Computed values

Sc-Mn-Rh compound ScMnRh$_2$ (#123) by HSE12s -> computed E$_g$ 0.00 eV
Ba$_2$HgO$_2$Cl$_2$ (#12) by GGA-PBEsol -> lowest optical phonon frequency at Γ (imaginary shown as negative) 70.51 1/cm, average ε$_∞$ 3.706, long-wavelength refractive index n$_∞$ averaged over polarisation directions 1.925
strontium gold phosphide (Sr$_2$AuP) (#225) by HSE06 -> computed E$_g$ 0.96 eV
TlZrS2Cl (P21/m) by HSE06 -> crystal density 4.793 g/cm3, mean NN distance 2.645 Å, cell parameter a 8.520 Å, unit cell dimension b 3.734 Å, cell length c 8.901 Å, lattice angle β of the conventional cell 104.7 °
ordered In$_{0.25}$Al$_{0.75}$P$_{0.5}$Sb$_{0.5}$ (#8), under biaxial strain of +2% in the (001) plane by SevenNet-0 (machine-learned potential) -> strain energy E$_s$ 5.221 meV per atom, average in-plane stress (σ$_{xx}$ + σ$_{yy}$)/2 (tensile > 0) 1.579 GPa
sodium oxide (NaO$_3$) (#4), ε_[001] = -0.5%, uniaxial by r²SCAN -> cell volume per atom 13.0 A^3/atom [experimental value: unstrained NaO3 (Imm2): volume = 13.33 Å³/atom (diffraction)]
SrZn2SnSi (I4mm), on the lattice of SrZn2GaSi by OFR2 -> electronic DOS in a window of about ±0.2 eV centered on the Fermi energy 0.237 states/eV per atom
TaS2 (R-3m), -2.4% uniaxial strain along [1-100] by rVV10 -> cell volume per atom 20.0 A^3/atom [experimental value: unstrained TaS2 (Fmm2): volume = 35.06 Å³/atom (diffraction)]